tetragonal PbTiO3 [P4mm], -3% uniaxial strain along [100]
functional: PET-OMAD-S (machine-learned potential)
elastic strain energy: 4.288 meV atom⁻¹
uniaxial normal stress (compression negative): -3.146 GPa

Al2SeS [P-6m2], +2.25% biaxial strain in the (0001) plane
functional: PBE+D3(BJ)
a-axis lattice constant: 3.718 angstrom
cell length c: 15.79 angstrom
calculated density: 2.900 g cm⁻³
mean nearest-neighbor separation: 2.405 angstrom
smallest first-neighbour distance of selenium: 2.449 angstrom
longest Se bond length in the first coordination shell: 2.449 angstrom

lead cadmium sulfide PbCdS2 [No. 156], at 2 GPa
functional: PBE
volumetric strain: -4.639 %

TiSiC2 [No. 156], +3% biaxial strain in the (0001) plane
functional: PBEsol
a-axis lattice constant: 3.277 angstrom
cell length c: 15.55 angstrom
calculated density: 3.444 g cm⁻³
mean nearest-neighbor separation: 1.947 angstrom
smallest first-neighbour distance of carbon: 1.853 angstrom
longest C bond length in the first coordination shell: 2.064 angstrom

zirconium tantalum telluride Zr3TaTe8 [No. 10]
functional: PBE+D3(BJ)
volume per atom: 27.2 Å³/atom

ordered GaTe0.25Se0.75 [No. 156], at 1 GPa
functional: PBE+D3(BJ)
volume per atom: 25.1 Å³/atom

ordered Hf0.5Zr0.5N [No. 123]
functional: PBE
calculated density: 10.39 g cm⁻³
mean nearest-neighbor separation: 2.282 angstrom
a-axis lattice constant: 3.227 angstrom
cell length c: 4.569 angstrom
mean Zr-site bond distance (CN = 6): 2.283 angstrom

Sn3HfS7Se [No. 156]
functional: LDA
remark: doubtful: it includes the strain energy of another functional's geometry
formation energy: -0.77 eV/atom

TaWSe3Te [P3m1]
functional: PBE+D3(BJ)
density of electronic states g(E) within roughly 0.2 eV on either side of the Fermi level: 0.634 states/eV per atom
orientationally averaged unscreened plasma frequency: 1.527 eV
in-plane Drude plasma frequency: 1.859 eV
bulk resistivity × MFP, directional mean: 29.60 10⁻¹⁶ Ω m²
bulk resistivity × MFP, basal plane: 20.00 10⁻¹⁶ Ω m²

WTe2 [Pmn21]
functional: rVV10
formation energy: -0.01 eV/atom
expt.: formation enthalpy = -38 kJ/mol (single crystal, 298.15 K, fluorine combustion calorimetry)

monoclinic ZrO2 [P21/c], -1.5% biaxial strain in the (010) plane
functional: HSE06@PBE
calculated VBM–CBM gap: 5.74 eV
expt.: unstrained ZrO2 (P21/c): band gap = 5.5 eV

H2InFeS4 [No. 6]
functional: PBEsol
formation energy: -0.29 eV/atom

cerium gadolinium oxide Ce2GdO3 [No. 164]
functional: SevenNet-0 (machine-learned potential)
formation energy: -2.91 eV/atom

NiAgAl2 intermetallic [No. 160], +3% biaxial strain in the (0001) plane
functional: PBEsol
density of electronic states g(E) within roughly 0.2 eV on either side of the Fermi level: 0.515 states/eV per atom
mean carrier speed at the Fermi energy: 5.313 10⁵ m/s
mean biaxial stress (tension positive): 5.077 GPa

AlGa2AsSb2 [No. 156], +1.5% biaxial strain in the (0001) plane, other dimensions held
functional: r2SCAN
calculated VBM–CBM gap: 0.00 eV

cobalt platinum nickel silicide Co3PtNiSi5 [No. 99]
functional: PBE
a-axis lattice constant: 2.805 angstrom
cell length c: 14.81 angstrom
calculated density: 8.136 g cm⁻³
mean nearest-neighbor separation: 2.447 angstrom

rutile germanium dioxide [No. 136], +1% biaxial strain in the (001) plane
functional: rigid-ion Morse (force field)
volume per atom: 9.5 Å³/atom
expt.: unstrained GeO2 (P42/mnm): volume = 9.23 Å³/atom (diffraction)

TaSbO5 [No. 6], -4.5% biaxial strain in the (001) plane, other dimensions held
functional: PBEsol
calculated min. direct gap: 2.589 eV

cobalt platinum palladium silicide CoPtPd2Si4 [No. 6]
functional: PET-OMat-S (machine-learned potential)
remark: without LO-TO splitting
highest phonon wavenumber at q = 0 (without LO–TO splitting): 415 1/cm

lithium titanium silicate [No. 129], +1.5% biaxial strain in the (001) plane
functional: rigid-ion Morse (force field)
remark: doubtful: it relaxed to a cell whose proportions differ from the given one's by over 8%
volume per atom: 9.8 Å³/atom

indium gallium aluminum arsenide InGa2AlAs4 [No. 115], -3.6% uniaxial strain along [100]
functional: PBEsol
remark: doubtful: the gap is so narrow that the bands may be inverted
electron effective mass m*: 0.03 m0

NiTa2O6 [P-1]
functional: PBEsol0
magnetization M: 0.22 μB/atom

strontium copper tellurate [No. 225]
functional: PBE
calculated VBM–CBM gap: 0.00 eV

Cu2MnSnSe4 [Pmm2]
functional: PBEsol
magnetization M: 0.55 μB/atom

Tl3Br2I [No. 187]
functional: PBEsol
volume per atom: 36.6 Å³/atom

CoCu intermetallic [No. 221]
functional: r2SCAN
density of electronic states g(E) within roughly 0.2 eV on either side of the Fermi level: 0.829 states/eV per atom
mean carrier speed at the Fermi energy: 3.525 10⁵ m/s
degree of spin polarisation around E_F: -64.75 %
maximum local spin moment: 1.787 μ_B

niobium titanium oxide NbTi2O6 [No. 164]
functional: MACE-MPA-0 (machine-learned potential)
formation energy: -2.78 eV/atom

Sn2GeSiO8 [Cmm2]
functional: mBJ
hole effective mass m_h* harmonically averaged over directions: 1.914 m0

ordered CuCl0.25I0.75 [No. 8]
functional: PBEsol
volume per atom: 24.3 Å³/atom

FeNi intermetallic [No. 221]
functional: MS2
remark: doubtful: it includes the strain energy of another functional's geometry
formation energy: 0.10 eV/atom

GeSi2 [No. 8]
functional: PET-OMat-S (machine-learned potential)
volume per atom: 21.4 Å³/atom

rock-salt rubidium bromide
functional: HSE06
calculated VBM–CBM gap: 5.43 eV
expt.: band gap = 7.2 eV